Calculated properties

With PBE, we obtain for Sn3SiO8 in Cmmm an atomic volume of 11.4 Å3/atom. With vdW-DF, we obtain for Al2 Nb1 Ru4 Ti1 in P4/mmm (ε_biax = -1% in the (001) plane) an atomic volume of 14.8 Å3/atom. Calculations on delta-TiH2 in Fm-3m with PBEsol yield an atomic volume of 7.0 Å3/atom. Experimentally, it has a volume of 7.42 Å³/atom (diffraction). Calculations on CdFeC2O6 in R-3 with PBEsol yield an atomic volume of 10.4 Å3/atom. With PET-OMat-S (machine-learned potential), we obtain for As1 Sb1 Sr3 in Pm-3m (pressurized to 0.5 GPa) an atomic volume of 39.4 Å3/atom. Calculations on cubic diamond (C) (+1.5% axial strain in the [001] direction) with PBEsol yield an atomic volume of 5.7 Å3/atom. In experiments on unstrained C (Fd-3m), the volume is 5.67 Å³/atom (303 K, diffraction). With PET-OMat-S+D3(BJ) (machine-learned potential), we obtain for Se in P3_121 (ε_biax = -1.5% in the (0001) plane) an atomic volume of 24.8 Å3/atom. Experiment gives unstrained Se (P3121) a volume of 27.26 Å³/atom (diffraction). With LDA, we obtain for Al1 O3 Sc1 in R3c (pressurized to 7.5 GPa) an atomic volume of 9.1 Å3/atom. In experiments on Al1 O3 Sc1 (Pnma) at ambient pressure, the volume is 9.30 Å³/atom (293 K, diffraction). Calculations on MnAs in F-43m with r2SCAN yield an atomic volume of 23.4 Å3/atom. Experiment gives MnAs (Pnma) a volume of 16.73 Å³/atom (diffraction). Calculations on Al3PAs2 in Imm2 with GFN1-xTB (tight binding) yield an atomic volume of 21.5 Å3/atom. Calculations on Gd2 Ge1 Si3 in Pnma with PBE+U yield an atomic volume of 20.8 Å3/atom. With PET-OMat-S (machine-learned potential), we obtain for Hf1 Pt1 Si2 in Pmn2_1 (ε_biax = -3% in the (100) plane) an atomic volume of 15.3 Å3/atom.